DFT results

crystal  space group  case  experiment  method  remark  highest zone-center phonon frequency [cm-1]
Sc2RuIn  P4/mmm  at 3 GPa  -  PET-OMAD-S (machine-learned potential)  without LO-TO splitting  304
RhGaS  Pmn2<sub>1</sub>  -  -  GAM  without LO-TO splitting  364
RaPbSeO<sub>6</sub>  P312  -  -  PBEsol  without LO-TO splitting  640
Ta<sub>2</sub>WRh  Fm-3m  -  -  vdW-DF-cx  without LO-TO splitting  191
CuAlSe<sub>2</sub>  P4<sub>2</sub>/m  +2.25% biaxial strain in the (001) plane, other dimensions held  -  MACE-MPA-0 (machine-learned potential)  without LO-TO splitting  394
Cd<sub>3</sub>STe<sub>2</sub>  Imm2  -2% biaxial strain in the (001) plane  -  PET-OMAD-S+D3(BJ) (machine-learned potential)  without LO-TO splitting  282
InAl<sub>3</sub>N<sub>3</sub>As  R3m  +1.5% biaxial strain in the (0001) plane  -  r²SCAN  doubtful: the k-mesh, or the interpolation on it, may be too coarse; without LO-TO splitting  720
SiO<sub>2</sub>  P2<sub>1</sub>  at 16 GPa  SiO2 (P42/mnm) at ambient pressure: highest zone-centre phonon 966.2 cm⁻¹ (Raman)  PBEsol  without LO-TO splitting  1285
MoHfTaC<sub>3</sub>  Imm2  -  -  PET-OMAD-S (machine-learned potential)  without LO-TO splitting  673
Ba<sub>2</sub>AuIn<sub>3</sub>  Cm  at 8 GPa  -  r²SCAN  without LO-TO splitting  167
Ba<sub>3</sub>O<sub>2</sub>S  P-3m1  -  -  PBEsol  without LO-TO splitting  348
Ga<sub>2</sub>Si<sub>2</sub>O<sub>7</sub>  Fd-3m  on the lattice of In2Si2O7  -  r²SCAN  without LO-TO splitting  833